{"formula": "SrCu₂Ge₂", "sg": "I4/mmm", "xc": "DFT-r2SCAN", "remark": "without LO-TO splitting", "highest optical phonon frequency at Γ [cm-1]": 205}
{"formula": "BaSO₄", "sg": "Pnma", "xc": "DFT-r2SCAN", "remark": "without LO-TO splitting", "highest optical phonon frequency at Γ [cm-1]": 1224, "expt.": "highest zone-centre phonon 1167 cm⁻¹ (Raman)"}